First-principles data

Task: estimate the SevenNet-0 (machine-learned potential) result for a neutral missing Si atom (V_Si) (site 4 of 4) in SnGe₇Si₄ in P3m1 (relative to the pure elements, supercell of 36 atoms).
Answer: E_f 1.24 eV

Task: estimate the DFT (PBEsol) result for Co₂PtPd(110) surface in Pmmm (6.5 Å thick layer).
Answer: work function Φ 5.06 eV

Q: What does DFT (PBE) give for NaLi₂Ga₃S₃Se₃ in P31m?
A: The Voigt–Reuss–Hill shear modulus is 21.88 GPa, the isotropic Young's modulus in the Voigt–Reuss–Hill (VRH) scheme is 57.18 GPa, the maximum phonon frequency at Γ (simulation cell) is 311.3 1/cm, the energy relative to the composition-weighted average of LiGaSSe and NaGaSSe in their P3m1 forms is 11.95 meV per atom, the polycrystalline Poisson's ratio ν (Hill average) is 0.307 and the isotropic aggregate VP is 4.338 km/s.

Task: estimate the optB88-vdW result for Cl incorporated on the S sublattice (Cl_S) in CoSbS (cobalt antimony sulfide) in P2₁3 (substitution level 1/16).
Answer: theoretical largest spacing between adjacent energy levels near the Fermi level 0.568 eV and theoretical E_gap (HOMO-LUMO) 0.000 eV
As measured, undoped CoSbS (Pbca) has a band gap of 0.62 eV (single crystal, 10 K, absorption edge in optical conductivity).

Task: estimate the DFT-LDA result for S incorporated on the Se sublattice (S_Se) in 2H-tungsten diselenide in P6₃/mmc (substitution level 1/16) (remark: doubtful: it includes the strain energy of another functional's geometry).
Answer: substitutional energy -0.80 eV

Task: estimate the DFT (PBEsol) result for the (111) surface of CaCl2 in Fm-3m (15.3 Å film).
Answer: EA 2.37 eV

Task: estimate the PET-MAD-S 1.6 (machine-learned potential) result for PbGe2Si9C12 in P3m1.
Answer: Voigt–Reuss–Hill shear modulus 159.3 GPa, isotropic Young's modulus in the Voigt–Reuss–Hill (VRH) scheme 377.4 GPa, maximum phonon frequency at Γ (simulation cell) 857.5 1/cm, energy relative to the composition-weighted average of PbSi₃C₄ and GeSi₃C₄ in their P4̄3m forms 4.307 meV per atom, polycrystalline Poisson's ratio ν (Hill average) 0.185 and isotropic aggregate VP 9.430 km/s

Q: What does DFT (PBEsol) give for the (10-10) surface of PdNi in P-3m1 (4.6 Å film)?
A: The work function Φ is 5.24 eV.